Calculated properties

crystal, space group, system, theory, remark, result, experiment
BaPd2Sn, "R-3m, No. 166", at the lattice parameters of BaRh2Sn, HSE06, -, lowest optical phonon at the zone centre (negative if imaginary) 58.23 cm⁻¹, -
Bi2Sb2SeSTe4, P2/m, -, LDA, -, energy of formation -0.24 eV per atom, -
K2CdSiTe4, "I-42m, No. 121", -, r²SCAN+D4, -, mean electron mass 0.37 electron masses, -
MgCdZn2O4, Pmm2, -, HSE06, -, calculated band gap 2.32 eV, -
FeRh3Al2, "P4/mmm, No. 123", -1.5% uniaxial deformation along [100], SevenNet-l3i5 (machine-learned potential), -, volume 13.3 Å³ per atom, -
Ti3Zn2Al, "Cmmm, No. 65", -, PBEsol, -, bulk modulus 121 GPa, -
Zr5Co, "P4/mmm, No. 123", -, PBEsol, without LO-TO splitting, top optical phonon 208 cm⁻¹, -
Zn2BiSbO6, "R-3, No. 148", -, TM, doubtful: it includes the strain energy of another functional's geometry, energy of formation -1.48 eV per atom, -
PtSnS2Se, "C2/m, No. 12", -, rVV10, -, density 5.979 g/cm³; mean distance to the nearest neighbour 2.432 Å; lattice constant a 15.30 Å; lattice constant b 3.705 Å; lattice constant c 9.588 Å; β of the conventional cell 111.0 °, -
InTi5, "P-6m2, No. 187", P = 10 GPa, LAK, -, volume 17.5 Å³ per atom, -
CsNa2H3, Immm, -, HSE06, -, calculated band gap 3.90 eV, -
Rb2Cu2SSe, Amm2, -, HSE06, -, calculated smallest direct gap 2.687 eV, -
SbAlF6, "R-3, No. 148", -, HSE06, -, volume 15.0 Å³ per atom, -
Ge4S5O3, "P1, No. 1", -, SevenNet-0 (machine-learned potential), -, transverse speed of sound in a polycrystal 2.166 km/s; elastic Debye temperature 256.1 K, -
Zr3C2, P-3m1, -0.75% biaxial strain in the (11-20) plane, r2SCAN, -, strain normal to the (11-20) plane 0.391 %, -
ZrSe2Br2, C2/m, -, HSE06+D3, -, volume 28.4 Å³ per atom, -
LaRhP, "P63/mmc, No. 194", -, TM, -, volume 20.2 Å³ per atom, -
MgScTi2N, "P4/mmm, No. 123", -, PBEsol, -, lowest optical phonon at the zone centre (negative if imaginary) 225.4 cm⁻¹; resistivity from phonons at 300 K (in the basal plane) 31.77 μΩ cm; resistivity from phonons at 300 K (along c) 22.62 μΩ cm; electron-phonon coupling constant λ 0.276; electrons' mean free path at 300 K 5.558 nm, -
InTaO4, "C2/m, No. 12", -0.75% uniaxial deformation along [010], r2SCAN, -, calculated band gap 4.13 eV, -
CdBeZn2S4, "P3m1, No. 156", strained +2.25% in shear between [1-100] and [0001], PBEsol, -, static permittivity 8.9, -
Sc3Co2Ga, "P4/mmm, No. 123", -, WC, -, density of states within about 0.2 eV of the Fermi level 0.504 states/eV per atom; spin polarisation near the Fermi level 32.44 %; largest spin moment on one atom 0.666 μB, -
Cu3Pt, "I4/mmm, No. 139", -, HSE06, -, energy of formation -0.17 eV per atom, "Cu3Pt (Pm-3m): formation enthalpy -43.19 kJ/mol (powder, direct synthesis calorimetry)"
Rb2BiOF5, "I4mm, No. 107", -, r2SCAN, -, static permittivity 6.0, -
Ni9Cu2Ag, "C2/m, No. 12", -, HSE06, -, density of states within about 0.4 eV of the Fermi level 0.249 states/eV per atom; spin polarisation near the Fermi level -9.13 %; largest spin moment on one atom 1.088 μB, -
CsNa2BN2, I4/mmm, -, PBEsol+D3(BJ), doubtful, hole mass (harmonic mean over directions) 2.584 m_e, -
VNb, "Fd-3m, No. 227", -, GW (G₀W₀@PBE), -, calculated band gap 0.00 eV, -
Al4Sb3As, R-3m, at 4.5 GPa, PET-MAD-S 1.6 (machine-learned potential), without LO-TO splitting, top optical phonon 294 cm⁻¹, -
PtPd2Cd, "P4/mmm, No. 123", -, PBEsol, -, elastic constant C13 175.2 GPa; elastic constant C33 217.7 GPa; elastic constant C44 82.14 GPa; Poisson's ratio (Hill average) 0.382; longitudinal speed of sound in a polycrystal 4.247 km/s; transverse speed of sound in a polycrystal 1.857 km/s, -
CsHF, "C2/m, No. 12", +0.75% uniaxial deformation along [100], PBEsol, -, lowest optical phonon at the zone centre (negative if imaginary) 35.59 cm⁻¹; mean electronic relative permittivity 2.187; long-wavelength refractive index (mean over directions) 1.479, -
In2Te, P-3m1, -, r²SCAN+D3(BJ), -, volume 30.6 Å³ per atom, -
MgHg5Se4Te2, P3m1, -, optPBE-vdW, -, energy of formation -0.26 eV per atom, -
In3GaS4, Cmcm, -, HSE06, -, calculated band gap 1.47 eV, -